O8Si2TaY (No. 119)
functional: DFT (PBEsol)
elastic modulus C13: 138.0 GPa
elastic modulus C33: 485.5 GPa
elastic modulus C44: 94.33 GPa
Hill-averaged Poisson ratio: 0.302
polycrystalline P-wave velocity: 7.809 km/s
polycrystalline transverse sound velocity: 4.160 km/s

As2GaIn4P3 (No. 160), (0001) biaxial strain, ε = +1.2%
functional: PBE+D3
cell volume per atom: 26.9 Å3/atom

Ba2FeO6Ta (No. 225)
functional: r²SCAN+rVV10
remark: doubtful
CBM effective mass: 0.82 mₑ

AlGa3N4 (No. 6)
functional: DFT (PBE)
theoretical density: 5.285 g/cc
average nearest-neighbor distance: 1.934 Å
lattice parameter a: 5.194 Å
b-axis lattice constant: 3.195 Å
cell length c: 5.532 Å
conventional unit-cell parameter β: 90.04 °

O5Ta2 (No. 8), applied [001]–[010] shear of +0.75%
functional: DFT (PBEsol)
CBM effective mass: 2.39 mₑ

Mn6ZnGeC2 (P4/mmm), +1.5% uniaxial strain along [001]
functional: DFT-LDA
cell volume per atom: 10.4 Å3/atom

O2Sn (No. 194)
functional: DFT (PBEsol)
cell volume per atom: 28.8 Å3/atom
observed: O2Sn (P42/mnm): volume 11.92 Å³/atom (diffraction)

HfZrTaN3 (P-3m1)
functional: DFT (PBEsol)
theoretical density: 12.21 g/cc
average nearest-neighbor distance: 2.220 Å
lattice parameter a: 3.166 Å
cell length c: 15.44 Å
⟨d⟩ from the Ta site to its 6 NNs: 2.203 Å

elpasolite-type AgCs2F6K
functional: r2SCAN meta-GGA
N(E) within ~0.2 eV of EF: 1.046 states/eV per atom

L12 Ga3Sc (No. 221)
functional: r2SCAN meta-GGA
remark: doubtful
average Fermi velocity: 7.110 10⁵ m/s

MgO2Zn (No. 156), P3m1-type order, 38% pairs of dissimilar atoms
functional: DFT (PBE)
cell volume per atom: 12.3 Å3/atom

Ge2HfO8Zr (No. 82), (001) plane strained biaxially by +1.6%, remaining dimensions unchanged
functional: DFT (PBE)
remark: doubtful
hole effective mass mh* harmonically averaged over directions: 3.418 mₑ

Ge2SSe, 2D form
functional: DFT (PBE)
calculated minimum direct energy gap: 1.417 eV

AlBi2In3Sb2 (No. 8)
functional: PET-OMat-S (machine-learned potential)
cell volume per atom: 36.6 Å3/atom

beta-N4Si3
functional: DFT (PBE)
lattice parameter a: 7.665 Å
cell length c: 2.927 Å
theoretical density: 3.128 g/cc
average nearest-neighbor distance: 1.745 Å
minimum first-shell distance around N: 1.743 Å
maximum first-shell bond length around nitrogen: 1.749 Å
observed: a = 7.595 Å (β), density 3.2 g/cm³ (β, whisker)

Cs2MnTe2 (No. 72)
functional: TASK
largest local magnetic moment (spin contribution): 4.463 μB